First-principles data

Task: estimate the r2SCAN meta-GGA result for LaMg8Al4 [I4/mmm].
Answer: total magnetic moment per atom 0.00 μB/atom

Task: estimate the r2SCAN+rVV10 result for TlAgCd2Se4 (thallium silver cadmium selenide) [Cm, #8].
Answer: total magnetic moment per atom 0.00 μB/atom

Q: What does r2SCAN meta-GGA give for a (1 1 1)-oriented surface of WNi6Al intermetallic [P4/mmm, #123] (spin-paired calculation)?
A: The surface energy is 2.55 J/m².

Q: What does Eliashberg theory (on r2SCAN's linear response, with PBEsol's spin-orbit correction) give for Sn4As3 [R-3m]?
A: The λ_ep⟨(ħω)²⟩ in r²SCAN, including any correction for spin–orbit coupling is 93 meV² and the r2SCAN logarithmically averaged phonon energy ħω_log, with the spin-orbit coupling correction if any is 11.4 meV.

Task: estimate the r2SCAN meta-GGA result for a (2 1 1)-oriented surface of Nb3W intermetallic [Fm-3m, #225].
Answer: E_vac − E_F 3.82 eV

Q: What does r2SCAN meta-GGA give for Nb2MoOs intermetallic [Fm-3m, #225]?
A: The enthalpy of formation is -0.32 eV per atom.

Task: estimate the a thermal average over PBEsol's bands (fitted to HSE06's, with spin-orbit coupling) result for MgSnP2 [I-42d].
Answer: hole conductivity effective mass (HSE06 bands) 0.660 m_0

Q: What does r2SCAN+rVV10 give for KScH2As2O8 [C2/c]?
A: The mean atomic volume is 13.5 Å^3/atom.
In the lab, it shows a volume of 13.69 Å³/atom (293 K, diffraction).

Q: What does HSE06 hybrid DFT give for Au2BaSe4Si [I222, #23]?
A: The calculated smallest direct gap is 1.55 eV.

Task: estimate the r2SCAN+U with the gap of HSE06, with independent particles result for B4Ni3O10Zn [P1, #1].
Answer: extinction coefficient k of the film at 193 nm 0.27 and refractive index n of the film at 193 nm 2.01

Task: estimate the r2SCAN meta-GGA result for sulvanite-type Cu3Se4V.
Answer: total magnetic moment per atom 0.00 μB/atom

Q: What does r2SCAN meta-GGA give for RaAs8 [P-1]?
A: The total magnetic moment per atom is 0.00 μB/atom.

Task: estimate the Boltzmann equation in r2SCAN, with Li's mass set to 1 result for Li2PdO3 (lithium palladium oxide) [C2/m, #12] (temperature: 300, grain: 20, mass of: Li, mass: 1.0).
Answer: relative weight of four-phonon processes in the scattering of heat-conducting phonons at 300 K after changing the mass of one atomic species (r2SCAN Boltzmann transport) 9.2 %, phonon mean free path at 50% cumulative lattice thermal conductivity at 300 K (BTE, r2SCAN, one element's mass changed) 46.0 nm, lattice thermal conductivity along the a axis at 300 K from the Boltzmann transport equation in r2SCAN with the atomic mass of one element changed 21.07 W/(m·K), phonon thermal conductivity along the b axis at T = 300 K from r²SCAN Boltzmann transport calculations with the mass of one atomic species modified 18.92 W/(m·K), c-axis lattice thermal conductivity at 300 K from the Boltzmann transport equation in r2SCAN with the atomic mass of one element altered 10.98 W/(m·K) and average lattice thermal conductivity at 300 K for a grain size of 20 nm (BTE, r2SCAN, atomic mass of one element modified) 5.72 W/(m·K)

Q: What does an independent-particle absorption spectrum (r2SCAN, shifted to HSE06's gap) give for Al4C2SSe [I-4, #82]?
A: The calculated energy of the absorption threshold above the fundamental gap is 1.52 eV, the birefringence at 589 nm is 0.079 and the real part of the complex refractive index at 589 nm is 2.59.

Task: estimate the HSE06 hybrid DFT result for AgMg2GaS4 (silver magnesium gallium sulfide) [Pmn21, #31].
Answer: calculated smallest direct gap 3.43 eV

Q: What does r2SCAN meta-GGA give for LaDyIn2O6 (lanthanum dysprosium indium oxide) [Pmn21, #31]?
A: The electronic contribution to the dielectric constant is 4.36.

Task: estimate the G₀W₀@PBEsol result for moncheite (PtTe2) (start: PBEsol).
Answer: τ_e at 2 eV (G₀W₀, PBEsol starting point) 4.8 fs, electron IMFP at 2 eV from PBEsol-based G0W0 3.3 nm, inelastic lifetime τ of 2 eV holes from PBEsol-based G0W0 9.6 fs, PBEsol+G₀W₀ inelastic mean free path (IMFP) of 2 eV holes 5.6 nm and electron IMFP at 5 eV from PBEsol-based G0W0 2.5 nm

Task: estimate the r2SCAN meta-GGA result for LaPdSi2 (lanthanum palladium silicide) [Cmcm, #63].
Answer: volumetric mass density 6.35 g/cm3, energy relative to competing phases 16 meV per atom, E_coh per atom 5.24 eV per atom and density of states at the Fermi energy 0.37 per eV per atom

Task: estimate the r2SCAN+U result for KDyCu6O8 (potassium dysprosium copper oxide) [Pm-3, #200] (remark: 4f moments left out).
Answer: site magnetic moment (max.) 0.59 Bohr magnetons, magnetisation μ_0M 0.00 T and min(E_non-FM) − E_FM -67 meV per magnetic atom

Q: What does r2SCAN+rVV10 give for K5Bi2Sb2 (potassium bismuth antimonide) [C2/m, #12]?
A: The B_0 is 16 GPa.

Q: What does r2SCAN meta-GGA give for GeHfSe [P4/nmm, #129]?
A: The volumetric mass density is 9.71 g/cm3, the energy relative to competing phases is -28 meV per atom, the E_coh per atom is 5.30 eV per atom and the density of states at the Fermi energy is 0.11 per eV per atom.
In experiments on it, the density is 9.8 g/cm³ (tetragonal, X-ray density from lattice parameters).

Task: estimate the r2SCAN meta-GGA result for Y2SnSe (yttrium tin selenide) [Cmcm, #63].
Answer: mean atomic volume 25.9 Å^3/atom

Task: estimate the r2SCAN+rVV10 result for rock-salt LaTe [Fm-3m].
Answer: total magnetic moment per atom 0.00 μB/atom

Q: What does an independent-particle absorption spectrum (r2SCAN+rVV10, shifted to HSE06's gap) give for ZnMnIn4S8 (zinc manganese indium sulfide) [Cm, #8]?
A: The photovoltaic efficiency limit for an absorber thickness of 30 nm is 1.79 %, the calculated energy of the absorption threshold above the fundamental gap is 0.90 eV, the birefringence at 589 nm is 0.150 and the real part of the complex refractive index at 589 nm is 2.58.